formula	space group	system	functional	volume [Å³/atom]	experimental value
ScIn3O3	P3	-	r2SCAN meta-GGA	16	-
C2N2S	Pbca	-	HSE06+D3	21	volume = 18.88 Å³/atom (diffraction)
Y2Mo2O7	I4_1/a	-	r2SCAN+U	12	Y2Mo2O7 (Fd-3m): volume = 12.17 Å³/atom (diffraction)
Nb3Mn3C	Fd-3m	no spin	r2SCAN meta-GGA	13	-
LaMgTiN3	Imm2	-	r2SCAN meta-GGA	13	-
TiCoPd2	P4/mmm	-	DFT (PBEsol)	13	-
B1 YN	-	-	r2SCAN meta-GGA	15	volume = 14.50 Å³/atom (diffraction)
AlSbSiO6	P312	-	r2SCAN+rVV10	9	-